At the HSE06 level, tetragonal CaCoGe in P4/nmm (at 9 GPa) shows a mean density of states in a window of roughly ±0.2 eV centred on EF of 0.341 states/eV per atom.
According to PBEsol, monoclinic Y3ScGa2Se6 in Cm ((100) biaxial strain, ε = +1.6%) has a volume per atom of 23.6 Å³/atom.
At the rev-vdW-DF2 level, trigonal WMo3S4Se2Te2 in P3m1 (P3m1 ordering, 8% unlike pairs) shows a volume per atom of 20.3 Å³/atom.
At the r2SCAN50 level, CdHgSe2 in P-4m2 shows a calculated smallest valence-to-conduction band gap at the same k-point of 2.950 eV.
According to PBEsol, tetragonal Ru2CuAl in P4/mmm has a mean density of states in a window of roughly ±0.2 eV centred on EF of 0.831 states/eV per atom, a Voigt–Reuss–Hill shear modulus of 110.4 GPa, an E_Hill of 286.1 GPa, an elastic constant C11 of 433.1 GPa, an elastic constant C12 of 73.32 GPa and an elastic constant C13 of 194.6 GPa.
According to MACE-MPA-0 (machine-learned potential), tetragonal Cu4Se3 in I41/amd has an elastic constant C44 of 2.41 GPa and a ν_VRH of 0.446.
At the r2SCAN level, monoclinic UCd2O5 in C2/c shows a unit cell dimension a of 11.64 Å, a cell parameter along the c axis of 8.044 Å, a theoretical density of 7.696 g cm⁻³, an average nearest-neighbor distance of 2.079 Å, a lattice parameter β (conventional cell) of 111.3 degrees and a shortest Cd–neighbor distance in the first coordination shell of 2.163 Å.
According to HSE06, tetragonal CsSrBi in P4/nmm (at 3 GPa) has a unit cell dimension a of 5.496 Å, a cell parameter along the c axis of 8.656 Å, a theoretical density of 5.456 g cm⁻³ and an average nearest-neighbor distance of 3.419 Å.
At the MACE-MPA-0 (machine-learned potential) level, tetragonal Sr2CuMnO3Se in P4/nmm shows a Voigt–Reuss–Hill shear modulus of 26.14 GPa, an E_Hill of 68.98 GPa, an elastic constant C11 of 135.7 GPa, an elastic constant C12 of 52.02 GPa, an elastic constant C13 of 36.24 GPa and an elastic constant C33 of 79.39 GPa.
At the rev-vdW-DF2 level, trigonal Sn2PtS3Se3 in P3m1 (at 1.5 GPa) shows a volume per atom of 21.8 Å³/atom.
According to HSE06, orthorhombic MgCdTe2 in Amm2 has a volume per atom of 35.2 Å³/atom.
At the PET-MAD-S 1.6+D3(BJ) (machine-learned potential) level, triclinic CH3N3O2S in P-1 shows a volume per atom of 11.2 Å³/atom. Experimentally, it has a volume of 11.45 Å³/atom (120 K, diffraction).